Calculated properties

Within DFT (r2SCAN), Co2Be9Ge (space group P-4m2) is found to have a V/N of 8.3 Å³ per atom. Within DFT (r2SCAN), trigonal Ga2Mg3O4 (space group P-3m1) is found to have a V/N of 11.2 Å³ per atom. Within r2SCAN+rVV10, monoclinic OsSbSe (space group P21) is found to have a V/N of 20.0 Å³ per atom. Within r2SCAN+rVV10, monoclinic RuY2O7 (space group C2/m) is found to have a V/N of 13.7 Å³ per atom. Within DFT (r2SCAN), triclinic Ga7C (space group P-1) is found to have a V/N of 18.8 Å³ per atom. Within hybrid DFT (HSE06), FeV(BO3)2 (space group R-3) is found to have a V/N of 8.9 Å³ per atom. Within r2SCAN+rVV10, tetragonal BiCo3 (space group P4/nmm) is found to have a V/N of 16.2 Å³ per atom. Within DFT (r2SCAN), monoclinic Ga3AuO6 (space group P2/m) is found to have a V/N of 10.7 Å³ per atom. Within r2SCANh, tetragonal ScFe2SrAsO3 (space group I4mm) is found to have a V/N of 14.6 Å³ per atom. Within r2SCAN+D4, rhombohedral AgSbSe2 (space group R-3m) is found to have a V/N of 23.5 Å³ per atom. hexagonal SrMnC2O6 (space group P63/mmc) was studied in r2SCAN+U, where its V/N equals 13.6 Å³ per atom. As measured, Bi2O3 (P21/c) has a volume of 16.47 Å³/atom (diffraction). alpha-Bi2O3 (space group P21/c) was studied in r2SCAN+rVV10, where its V/N equals 16.3 Å³ per atom. monoclinic FeCoSr4N4 (space group C2/m) was studied in DFT (r2SCAN), where its V/N equals 19.7 Å³ per atom. monoclinic SnCuCaS2 (space group Pm) was studied in DFT (r2SCAN), where its V/N equals 21.5 Å³ per atom. trigonal Ga2MgO2 (space group P-3m1) was studied in DFT (r2SCAN), where its V/N equals 13.6 Å³ per atom. tetragonal CoMnAsF (space group P4/nmm) was studied in r2SCAN+rVV10, where its V/N equals 13.6 Å³ per atom. IrWSe5 (space group P-1) was studied in r2SCAN+rVV10, where its V/N equals 22.4 Å³ per atom. orthorhombic ScFeZn2O5 (space group Pca21) was studied in r2SCAN+U, where its V/N equals 11.6 Å³ per atom. Within DFT (r2SCAN), rhombohedral GaLuO (space group R-3) is found to have a V/N of 15.8 Å³ per atom. Within DFT (r2SCAN), orthorhombic GaO (space group Pnnm) is found to have a V/N of 14.8 Å³ per atom. trigonal PtNiGeO5 (space group P-3) was studied in r2SCAN+U, where its V/N equals 10.0 Å³ per atom. monoclinic AgIr (space group P2/m) was studied in DFT (r2SCAN), where its V/N equals 15.6 Å³ per atom. monoclinic SnNiLa2S6 (space group P21/c) was studied in r2SCAN+rVV10, where its V/N equals 21.5 Å³ per atom. Within r2SCAN+rVV10, triclinic SnHf2O5 (space group P-1) is found to have a V/N of 13.3 Å³ per atom.